First-principles data

Measurements on FeLaO3 (Pnma) find a bulk modulus of 170 GPa (powder, 290 K, high-pressure neutron diffraction to 5.5 GPa). Within r²SCAN+U, rhombohedral FeLaO₃ is found to have a pressure shift rate of the highest-frequency vibrational mode of 6.1 cm-1/GPa, a −∂ln ν/∂ln V for the topmost phonon mode of 1.60, a lowest Grüneisen parameter among modes from 50 cm-1 upward of 0.32 and an incompressibility of 180 GPa.

Within r2SCAN, Sn₅Y₂ [Pmmn] is found to have a pressure shift rate of the highest-frequency vibrational mode of 5.4 cm-1/GPa, a −∂ln ν/∂ln V for the topmost phonon mode of 1.86, a lowest Grüneisen parameter among modes from 50 cm-1 upward of 1.2 and an incompressibility of 62 GPa.

Within r2SCAN, Mn₃Ba₂Sb₂O₂ [I4/mmm] is found to have a pressure shift rate of the highest-frequency vibrational mode of 6.8 cm-1/GPa, a −∂ln ν/∂ln V for the topmost phonon mode of 1.07, a lowest Grüneisen parameter among modes from 50 cm-1 upward of 0.74 and an incompressibility of 55 GPa.

STAS (TaAl₃Sr₃Si₂O₁₄) was studied in r2SCAN, where its pressure shift rate of the highest-frequency vibrational mode equals 4.3 cm-1/GPa, its −∂ln ν/∂ln V for the topmost phonon mode equals 0.47, its lowest Grüneisen parameter among modes from 50 cm-1 upward equals -0.67 and its incompressibility equals 108 GPa.

Within r2SCAN, Ga₄Nb₅ [P6₃/mcm] is found to have a pressure shift rate of the highest-frequency vibrational mode of 2.7 cm-1/GPa, a −∂ln ν/∂ln V for the topmost phonon mode of 1.51, a lowest Grüneisen parameter among modes from 50 cm-1 upward of 0.5 and an incompressibility of 171 GPa.

Sn₂Mn [I4/mcm] was studied in r2SCAN, where its pressure shift rate of the highest-frequency vibrational mode equals 6.6 cm-1/GPa, its −∂ln ν/∂ln V for the topmost phonon mode equals 1.67, its lowest Grüneisen parameter among modes from 50 cm-1 upward equals 1.4 and its incompressibility equals 56 GPa.

In experiments on MoTe2 (P21/m), the bulk modulus is 24 GPa (1T' monoclinic, high-pressure XRD equation of state). Within r²SCAN+rVV10, MoTe2 [P21/m] is found to have a pressure shift rate of the highest-frequency vibrational mode of -0.9 cm-1/GPa, a −∂ln ν/∂ln V for the topmost phonon mode of -0.08, a lowest Grüneisen parameter among modes from 50 cm-1 upward of -0.17 and an incompressibility of 26 GPa.

TiP-type HfAs was studied in r2SCAN, where its pressure shift rate of the highest-frequency vibrational mode equals 2.9 cm-1/GPa, its −∂ln ν/∂ln V for the topmost phonon mode equals 1.55, its lowest Grüneisen parameter among modes from 50 cm-1 upward equals 1.39 and its incompressibility equals 134 GPa.

Within r2SCAN, paramelaconite (Cu₄O₃) is found to have a pressure shift rate of the highest-frequency vibrational mode of 6.8 cm-1/GPa, a −∂ln ν/∂ln V for the topmost phonon mode of 1.36, a lowest Grüneisen parameter among modes from 50 cm-1 upward of -0.6 and an incompressibility of 132 GPa.

In experiments on GeTe0.5Se0.5 (alloy, R3m), the bulk modulus is 43 GPa (synchrotron powder XRD in a diamond anvil cell). Within r²SCAN+rVV10, ordered GeTe₀.₅Se₀.₅ [Pm] is found to have a pressure shift rate of the highest-frequency vibrational mode of -5.2 cm-1/GPa, a −∂ln ν/∂ln V for the topmost phonon mode of -1.01, a lowest Grüneisen parameter among modes from 50 cm-1 upward of -1.9 and an incompressibility of 35 GPa.

Experiment gives YPO4 (I41/amd) a bulk modulus of 149 GPa (zircon, 300 K, synchrotron powder XRD). xenotime YPO₄ [I4₁/amd] was studied in r2SCAN, where its pressure shift rate of the highest-frequency vibrational mode equals 5.3 cm-1/GPa, its −∂ln ν/∂ln V for the topmost phonon mode equals 0.73, its lowest Grüneisen parameter among modes from 50 cm-1 upward equals -5.2 and its incompressibility equals 145 GPa.

When MnS2 (Pa-3) is measured, the bulk modulus is 65.9 GPa (pyrite, powder, 300 K, synchrotron XRD in diamond anvil cell). hauerite (MnS2) [Pa-3] was studied in r2SCAN, where its pressure shift rate of the highest-frequency vibrational mode equals 1.9 cm-1/GPa, its −∂ln ν/∂ln V for the topmost phonon mode equals 0.26, its lowest Grüneisen parameter among modes from 50 cm-1 upward equals 0.0 and its incompressibility equals 66 GPa.

Within r2SCAN, double perovskite RuDySr₂O₆ is found to have a pressure shift rate of the highest-frequency vibrational mode of 6.2 cm-1/GPa, a −∂ln ν/∂ln V for the topmost phonon mode of 1.24, a lowest Grüneisen parameter among modes from 50 cm-1 upward of 0.51 and an incompressibility of 152 GPa.

BiAg₃Se₄ [C2/m] was studied in r2SCAN, where its pressure shift rate of the highest-frequency vibrational mode equals -0.5 cm-1/GPa, its −∂ln ν/∂ln V for the topmost phonon mode equals -0.12, its lowest Grüneisen parameter among modes from 50 cm-1 upward equals -1.4 and its incompressibility equals 50 GPa.

sodalite-type Mg₄P₆N₁₂S was studied in r2SCAN, where its pressure shift rate of the highest-frequency vibrational mode equals 5.7 cm-1/GPa, its −∂ln ν/∂ln V for the topmost phonon mode equals 0.74, its lowest Grüneisen parameter among modes from 50 cm-1 upward equals -0.86 and its incompressibility equals 153 GPa.

ordered Mg₀.₅Zn₀.₅O [P3m1] was studied in r2SCAN, where its pressure shift rate of the highest-frequency vibrational mode equals 7.0 cm-1/GPa, its −∂ln ν/∂ln V for the topmost phonon mode equals 1.76, its lowest Grüneisen parameter among modes from 50 cm-1 upward equals -0.5 and its incompressibility equals 136 GPa.

Cd₃Mg₂TeS₄ [I4̄m2] was studied in r²SCAN+rVV10, where its pressure shift rate of the highest-frequency vibrational mode equals 4.8 cm-1/GPa, its −∂ln ν/∂ln V for the topmost phonon mode equals 0.74, its lowest Grüneisen parameter among modes from 50 cm-1 upward equals -0.9 and its incompressibility equals 56 GPa.

CoMoB [Pnma] was studied in r2SCAN, where its pressure shift rate of the highest-frequency vibrational mode equals 3.1 cm-1/GPa, its −∂ln ν/∂ln V for the topmost phonon mode equals 1.70, its lowest Grüneisen parameter among modes from 50 cm-1 upward equals 1.49 and its incompressibility equals 328 GPa.

Within r2SCAN, Ti₂CN [R3̄m] is found to have a pressure shift rate of the highest-frequency vibrational mode of 3.1 cm-1/GPa, a −∂ln ν/∂ln V for the topmost phonon mode of 1.22, a lowest Grüneisen parameter among modes from 50 cm-1 upward of 1.22 and an incompressibility of 280 GPa.

K2NiF4-type Ca₂GeO₄ was studied in r2SCAN, where its pressure shift rate of the highest-frequency vibrational mode equals 10.5 cm-1/GPa, its −∂ln ν/∂ln V for the topmost phonon mode equals 2.22, its lowest Grüneisen parameter among modes from 50 cm-1 upward equals 0.25 and its incompressibility equals 155 GPa.

As measured, Al2SrSi2 (P-3m1) has a bulk modulus of 64 GPa (alpha, trigonal CaAl2Si2-type, powder, 300 K, high-pressure synchrotron XRPD). Al₂SrSi₂ [P3̄m1] was studied in r2SCAN, where its pressure shift rate of the highest-frequency vibrational mode equals 6.9 cm-1/GPa, its −∂ln ν/∂ln V for the topmost phonon mode equals 1.17, its lowest Grüneisen parameter among modes from 50 cm-1 upward equals 0.95 and its incompressibility equals 63 GPa.

Within r2SCAN, BaSiTeO6 [P312] is found to have a pressure shift rate of the highest-frequency vibrational mode of 4.9 cm-1/GPa, a −∂ln ν/∂ln V for the topmost phonon mode of 0.73, a lowest Grüneisen parameter among modes from 50 cm-1 upward of 0.06 and an incompressibility of 110 GPa.

PbSc₃C [Pm3̄m] was studied in r2SCAN, where its pressure shift rate of the highest-frequency vibrational mode equals 8.3 cm-1/GPa, its −∂ln ν/∂ln V for the topmost phonon mode equals 1.76, its lowest Grüneisen parameter among modes from 50 cm-1 upward equals 1.08 and its incompressibility equals 104 GPa.

Zn₂Ge₃O₈ [C2/m] was studied in r2SCAN, where its pressure shift rate of the highest-frequency vibrational mode equals 4.8 cm-1/GPa, its −∂ln ν/∂ln V for the topmost phonon mode equals 1.06, its lowest Grüneisen parameter among modes from 50 cm-1 upward equals 0.73 and its incompressibility equals 168 GPa.